DFT-PBEsol gives CsBa (C2/m, #12) (uniaxially strained by -1% along [010]) a volume of 76 Å³/atom.
SevenNet-l3i5 (machine-learned potential) gives CoPt2Si6 (P-3m1, #164) a volume of 15 Å³/atom.
PBE+D3(BJ) gives CuC5N3H4S (P21, #4) a volume of 11 Å³/atom. Measurements on CuC5N3H4S (P21) find a volume of 12.08 Å³/atom (293 K, diffraction).
PET-OMAD-S (machine-learned potential) predicts that GaAl3O6 (R-3, #148) (uniaxially strained by +2% along [11-20]) has a volume of 9 Å³/atom.
DFT-PBEsol gives stishovite (SiO2) (P42/mnm) (at 5 GPa) a volume of 8 Å³/atom. Experiment gives SiO2 (P42/mnm) at ambient pressure a volume of 7.77 Å³/atom (diffraction).
DFT-PBE predicts that BaPbSr2Hf4O12 (I4/mmm, #139) (pressure: 10 GPa) has a volume of 14 Å³/atom.
DFT-r2SCAN predicts that Ga3As2Sb (I-4m2, #119) has a volume of 25 Å³/atom.
DFT (LDA) gives WMoS4 (P-3m1, #164) (under biaxial strain of -2% in the (0001) plane) a volume of 16 Å³/atom.